Simulation summary

| Compound | Space group | System | Theory | Remark | Result | measured |
|---|---|---|---|---|---|---|
| MgSr2S3 | #164 | (10-10) surface plane, 3.5 Å thick | r²SCAN | - | electron affinity 2.52 eV | - |
| ScZr12Al3 | P4/mmm | neutral Zr vacancy (site 5 of 5), 32-atom cell, from the pure elements | PBEsol | - | formation energy E_f 2.38 eV | - |
| Al8Cu2Co | #12 | - | SevenNet-l3i5 (machine-learned potential) | - | volume per atom 15.2 Å^3/atom | - |
| CuAgSc4 | #123 | (110) surface plane, 6.9 Å thick | PBEsol | - | surface energy per unit area 1.21 J/m^2 | - |
| ZrLaGe | #129 | neutral Zr_i, 24-atom cell, μi = μi(pure element) | r²SCAN | - | formation energy E_f 2.38 eV | - |
| ScZrRuIn | P4mm | (110) surface, 6.8 Å film | r2SCAN+SOC | - | electron work function 4.09 eV | - |
| barium aluminum niobate | #225 | Sn_Nb, substituted fraction x = 1/4 | r²SCAN | - | cell length a 7.996 Å; doped-site bond distance d_avg, averaged over the 6 nearest neighbours 2.084 Å; ΔV_atom/V_atom 0.756 % | - |
| ZnAuNb4C2 | #187 | neutral V_Nb (site 2 of 2), 32-atom cell, μi = μi(pure element) | r2SCAN+SOC | doubtful: it includes the strain energy of another functional's geometry | formation energy E_f 3.76 eV | - |
| Ni5Ru2Ge2Si2 | #156 | neutral Ru_Si (11-fold site), 33-atom cell, μi = μi(pure element) | HSE06 | doubtful: it includes the strain energy of another functional's geometry | formation energy E_f 3.48 eV | - |
| W2NbS3Te2Se | #8 | - | vdW-DF | - | electronic DOS in a window of about ±0.4 eV centered on the Fermi energy 0.359 states/eV per atom | - |
| GaIn5P3As3 | #25 | - | r²SCAN | - | cell length a 4.185 Å; cell length b 4.196 Å; c-axis lattice parameter 17.84 Å | - |
| Ga4AlN3As2 | #1 | - | HSE06 | - | mass density 5.513 g/cm^3; ⟨dNN⟩ 2.042 Å; cell length a 4.945 Å; cell length b 5.973 Å; c-axis lattice parameter 6.079 Å; average distance from Ga to its 2 nearest neighbors 2.008 Å | - |
| CuAg5 | #123 | (110) surface plane, 4.0 Å thick | HSE06 | - | electron work function 4.40 eV | - |
| Cs2MoOCl5 | I4mm | - | HSE12s | - | net magnetization 0.11 μB per atom | - |
| AlBPSb | #156 | - | r²SCAN | - | K0 93 GPa | - |
| TiCu3LiTe4 | #215 | neutral V_Te, 36-atom host supercell | PBEsol | - | computed maximum bandgap in the neighbourhood of the Fermi energy 0.663 eV; computed occupied-unoccupied gap 0.663 eV | undoped TiCu3LiTe4 (P-43m): band gap 1.34 eV (powder, diffuse reflectance) |
| GaSiO3 | #162 | (11-20) surface plane, 4.7 Å thick | HSE06 | doubtful: the cells may differ in a second way, such as a distortion that only some of them made, so their differences needn't come from the stated change | electron affinity 3.06 eV | - |
| Sn2Al3RuSc3 | #189 | - | PBEsol | - | E_form -0.66 eV/atom | - |
| PbCuK2N6O12 | #69 | neutral V_N, 44-atom host supercell | HSE06 | - | electronic DOS in a window of about ±0.4 eV centered on the Fermi energy 0.001 states/eV per atom; total spin moment ms of the cell 3 Bohr magnetons; largest atomic spin magnetic moment 0.679 Bohr magnetons | - |
| Cr2GaC MAX phase | P63/mmc | Au substituting for Ga, 1 in 8 | PBEsol | - | electronic DOS in a window of about ±0.4 eV centered on the Fermi energy 0.871 states/eV per atom; total spin moment ms of the cell 0.041 Bohr magnetons; largest atomic spin magnetic moment 0.215 Bohr magnetons | - |
| Mg2Mo3O8 | P63mc | Mn substituting for Mo, 1 in 6 | HSE06 | doubtful: a label or description may not fit the structure that was computed | computed maximum bandgap in the neighbourhood of the Fermi energy 1.595 eV; computed occupied-unoccupied gap 1.595 eV; total spin moment ms of the cell 1 Bohr magnetons; largest atomic spin magnetic moment 2.287 Bohr magnetons | - |
| CsGeSbBr6 | #149 | (11-20) surface plane, 10.8 Å thick | PBEsol | - | computed minimum direct band gap 2.365 eV | - |
| MgBa8 | #139 | (100) surface plane, 14.2 Å thick | PET-OMat-S (machine-learned potential) | - | surface energy per unit area 0.22 J/m^2 | - |
| Hg2SSe | I-42d | (110) surface, 10.6 Å film | HSE06 | - | electron affinity 4.77 eV | - |